DFT results

Crystal  Symmetry  Case  Theory  Result  measured
orthorhombic IrRuO<sub>4</sub>  Cmmm, #65  biaxially strained by -0.8% in the (010) plane  r2SCAN  unit cell dimension a 6.296 Å; unit cell dimension b 6.386 Å; c-axis lattice parameter 3.123 Å; volumetric mass density 9.450 g/cm³; mean NN distance 1.945 Å; distance from iridium to the furthest atom in its first coordination sphere 1.986 Å  -
trigonal Mo<sub>3</sub>WSe<sub>6</sub>Te<sub>2</sub>  P3m1, #156  under uniaxial strain of -2% in the [1-100] direction  rev-vdW-DF2  unit cell dimension a 3.312 Å; c-axis lattice parameter 26.70 Å; volumetric mass density 7.765 g/cm³; mean NN distance 2.562 Å; distance from selenium to the closest atom in its first coordination shell 2.526 Å; distance from selenium to the furthest atom in its first coordination sphere 2.558 Å  -
WPdGe  P-62m  -  PBE  unit cell dimension a 6.329 Å; c-axis lattice parameter 4.000 Å; volumetric mass density 13.03 g/cm³; mean NN distance 2.499 Å  -
trigonal Cu<sub>5</sub>CdO<sub>6</sub>  P3m1, #156  at 8 GPa  PBE  unit cell dimension a 3.148 Å; c-axis lattice parameter 16.39 Å; volumetric mass density 6.210 g/cm³; mean NN distance 1.933 Å; average of the 4 shortest interatomic distances from the Cu site 1.938 Å  -
monoclinic Bi<sub>4</sub>PO<sub>4</sub>Cl  C2/m, #12  -  PBE  unit cell dimension a 12.61 Å; unit cell dimension b 3.885 Å; c-axis lattice parameter 8.144 Å; volumetric mass density 8.219 g/cm³; mean NN distance 2.403 Å; β angle of the conventional unit cell 101.9 degrees  -
double perovskite TiLa<sub>2</sub>MgO<sub>6</sub>  -  biaxially strained by -1.5% in the (001) plane  PBE  unit cell dimension a 5.496 Å; unit cell dimension b 5.568 Å; c-axis lattice parameter 9.711 Å; volumetric mass density 6.038 g/cm³; mean NN distance 2.061 Å; distance from titanium to the closest atom in its first coordination shell 1.956 Å  TiLa2MgO6 (P21/c): a = 5.564 Å (powder XRD, on the paper's own axes)
monoclinic cesium tetrachloromercurate (Cs<sub>2</sub>HgCl<sub>4</sub>)  P2<sub>1</sub>, #4  -  PBEsol  unit cell dimension a 7.430 Å; unit cell dimension b 7.362 Å; c-axis lattice parameter 9.718 Å; volumetric mass density 4.035 g/cm³; mean NN distance 2.758 Å; β angle of the conventional unit cell 109.7 degrees  -
SnSi7C8  P3m1  -  r2SCAN  unit cell dimension a 3.137 Å; c-axis lattice parameter 20.64 Å; volumetric mass density 3.882 g/cm³; mean NN distance 1.895 Å; distance from carbon to the closest atom in its first coordination shell 1.845 Å; distance from carbon to the furthest atom in its first coordination sphere 2.041 Å  -
15R-zinc sulfide  -  under uniaxial strain of +0.5% in the [1-100] direction  PBE  unit cell dimension a 3.861 Å; c-axis lattice parameter 47.17 Å; volumetric mass density 3.998 g/cm³; mean NN distance 2.359 Å; distance from sulfur to the closest atom in its first coordination shell 2.358 Å; distance from sulfur to the furthest atom in its first coordination sphere 2.363 Å  unstrained ZnS (15R, R3m): a = 3.82, c = 46.8 Å (hexagonal axes); unstrained ZnS (wurtzite 2H, P63mc): density = 4.089 g/cm³ (X-ray density)
orthorhombic NbVO<sub>4</sub>  Cmmm, #65  under uniaxial strain of -1.2% in the [100] direction  PBEsol  unit cell dimension a 6.490 Å; unit cell dimension b 6.652 Å; c-axis lattice parameter 2.973 Å; volumetric mass density 5.379 g/cm³; mean NN distance 1.966 Å; distance from vanadium to the closest atom in its first coordination shell 1.955 Å  -
tetragonal BiTaK<sub>2</sub>O<sub>6</sub>  P4/mmm, #123  at 4 GPa  PBEsol  unit cell dimension a 4.049 Å; c-axis lattice parameter 8.102 Å; volumetric mass density 7.052 g/cm³; mean NN distance 2.163 Å  -
Fe9Au2Zn  Pmmm  -  PBE  unit cell dimension a 4.727 Å; unit cell dimension b 4.729 Å; c-axis lattice parameter 14.18 Å  -